Pd4NiAgSn2 (P4/nmm)
functional: TPSS
electronic density of states near the Fermi level (within about 0.4 eV): 0.565 states/eV per atom

SSe7Sn3Ti (P3m1, no. 156)
functional: PET-MAD-S 1.6+D3(BJ) (machine-learned potential)
remark: without LO-TO splitting
highest Γ-point phonon frequency: 332 cm-1

Au5Co2Si (Pbam, no. 55)
functional: hybrid DFT (HSE06)
remark: doubtful: it includes the strain energy of another functional's geometry
formation enthalpy: 0.06 eV per atom

F8Ga2Ti (C2/m, no. 12)
functional: G0W0+BSE
binding energy of the lowest zero-momentum exciton: 1.395 eV
lowest dipole-allowed exciton energy: 3.739 eV
refractive index at 589 nm including excitonic effects: 1.679

BaBrS (C2/m, no. 12)
functional: hybrid DFT (HSE06)
remark: doubtful: two programs disagree under PBEsol
harmonic mean of the directional hole effective masses: 2.342 m_e

CrFeTa2 (P4/mmm, no. 123)
functional: DFT (PBEsol)
electronic density of states near the Fermi level (within about 0.4 eV): 0.727 states/eV per atom
spin polarization near E_F: 12.39 %
maximum local spin moment: 0.398 μB
energy per atom referenced to the Fm-3m atomic arrangement: 3.933 meV atom⁻¹

Pt3AgIn2 (P4/mmm)
functional: DFT (r2SCAN)
remark: doubtful
reflectivity at 589 nm: 53.06 %
imaginary refractive index (589 nm): 3.032

Al7Cu6Ni (P2/m, no. 10)
functional: BEEF-vdW
mean atomic volume: 13.3 Å3/atom

CoGe2IrTa2 (Pmc2_1, no. 26), +2.4% biaxial strain parallel to (100), zero out-of-plane strain
functional: r²SCAN-L
remark: doubtful: the average over energy may be far from the value at the Fermi level itself, and can even change the other way
electronic density of states near the Fermi level (within about 0.4 eV): 0.459 states/eV per atom

Ge2I6Sr (C2/m, no. 12), +2% biaxial strain parallel to (001)
functional: rev-vdW-DF2
theoretical direct gap E_g,dir: 2.329 eV

Ag8HfZr (C2/m, no. 12)
functional: DFT (r2SCAN)
wavenumber of the lowest-lying optical phonon at the Brillouin zone centre (negative if imaginary): 54.19 cm-1

O4PbSr2 (I4/mmm, no. 139), at the lattice parameters of Sr2SnO4
functional: DFT (r2SCAN)
theoretical direct gap E_g,dir: 2.686 eV
observed: O4PbSr2 (Pbam): optical gap = 1.75 eV (roughly, at room temperature, by diffuse reflectance, on a powder)

CdLa2MnO6 (R3, no. 146), R3 site ordering, fraction of unlike pairs = 43%
functional: HISS
theoretical bandgap energy: 4.27 eV

Ag2KPS4 (I-42m, no. 121)
functional: r²SCAN+D3(BJ)
mean atomic volume: 22.0 Å3/atom
observed: volume = 22.56 Å³/atom (diffraction)

Au2In2SbSn (R3m, no. 160)
functional: DFT (PBEsol)
C33: 89.28 GPa
C44: 11.06 GPa
isotropic Poisson ratio (VRH): 0.429
polycrystalline longitudinal sound velocity: 3.038 km s⁻¹
v_t (polycrystal): 1.067 km s⁻¹
θ_D^el: 124.7 K

C3HfSiTa2 (R3m, no. 160)
functional: SevenNet-l3i5 (machine-learned potential)
wavenumber of the lowest-lying optical phonon at the Brillouin zone centre (negative if imaginary): 82.30 cm-1